r²SCAN run on Al2MoO6 (#136) finished: V/N = 10 Å^3/atom
r2SCAN+U run on BiNiIO6 (#163) finished: V/N = 13 Å^3/atom
r²SCAN run on TiTa3N4 (#221) finished: V/N = 10 Å^3/atom
r²SCAN run on SrIr3B2 (#191) finished: V/N = 14 Å^3/atom
r2SCAN+rVV10 run on ordered GeTe0.5S0.5 (#6) finished: V/N = 25 Å^3/atom
r²SCAN run on SrRuO4 (#88) finished: V/N = 15 Å^3/atom
r2SCAN+D4 run on W2O3I2F2 (#12) finished: V/N = 19 Å^3/atom
r²SCAN run on Sc2GaAs (#63) finished: V/N = 20 Å^3/atom
r²SCAN run on AgAsS (#62) finished: V/N = 23 Å^3/atom
r²SCAN run on ordered Mg0.75Hg0.25Te (#215) finished: V/N = 34 Å^3/atom
r2SCAN+rVV10 run on Ba2BiInO6 (#225) finished: V/N = 15 Å^3/atom
PBE0 run on CsCl-type magnesium monoxide finished: V/N = 9 Å^3/atom [lab value: MgO (Fm-3m): volume 9.34 Å³/atom (diffraction)]